Computed values

Ba2Ag2AsBi (space group P-6m2, No. 187) by DFT (PBEsol) => volume 29.4 Å^3/atom
Ir4Fe (space group I4/m, No. 87) by DFT-LDA (remark: not the ground state) => net magnetization 0.48 μ_B/atom
Al2ZnY3 (space group P4/mmm, No. 123) by HSE06 hybrid DFT => calculated bandgap energy 0.00 eV
SnSi3Ge4 (space group Pm) by PET-OMat-S (machine-learned potential) (remark: without LO-TO splitting) => top zone-centre optical mode 440 1/cm
Mo2SnWS8 (space group P-6m2, No. 187) by rVV10 => lowest q = 0 optical phonon frequency ν_opt (minus sign if imaginary) 14.21 1/cm
Sn2SrCs2Se2S2 (space group C2/m, No. 12) by PET-MAD-S 1.6 (machine-learned potential) (remark: doubtful: the cell and its end members may not have kept one structure) => E_mix (ref. Cs2SrSn2Se4 and Cs2SrSn2S4, both C2/m) -4.236 meV atom⁻¹
Zr2TeSe6 (space group C2/m) by r²SCAN+rVV10 => harmonic mean of the directional hole effective masses 0.990 m₀
CuLuS2 (space group P-421m, No. 113) by PET-OMAD-S (machine-learned potential) => volume 18.7 Å^3/atom [measured: CuLuS2 (Pnma): volume = 20.06 Å³/atom (diffraction)]
Al5P3Se3 (space group Pmm2) by MACE-MPA-0 (machine-learned potential) => Debye temperature from elastic wave velocities 372.0 K
CuPdCaP2 (space group I-4m2, No. 119) by r²SCAN+SOC => density of states within about 0.2 eV of the Fermi energy 0.207 states/eV per atom
PdCaF5 (space group C2/c, No. 15) by DFT (PBEsol) => bulk elastic modulus 76 GPa
Zr3ZnN (space group Pmmm, No. 47) by MACE-MPA-0 (machine-learned potential) => lowest q = 0 optical phonon frequency ν_opt (minus sign if imaginary) 92.93 1/cm
NaGeP (space group P3m1) by DFT-LDA => formation energy -0.29 eV atom⁻¹
Bi2WO6 (space group Aea2), -2.25% uniaxial strain along [010], other dimensions held by evGW0@r²SCAN => calculated bandgap energy 3.61 eV
CaB2C2 (space group I4/mcm, No. 140) by PET-OMAD-S (machine-learned potential) => elastic stiffness coefficient c44 57.20 GPa, ν (Hill average) 0.213, longitudinal sound velocity v_l (polycrystalline) 9.973 km/s, S-wave velocity of the polycrystalline material 6.020 km/s, Debye temperature from elastic wave velocities 909.3 K
ordered Cd0.6Hg0.4S0.6Se0.4 (space group R3m, No. 160) by r2SCAN meta-GGA => formation energy -0.58 eV atom⁻¹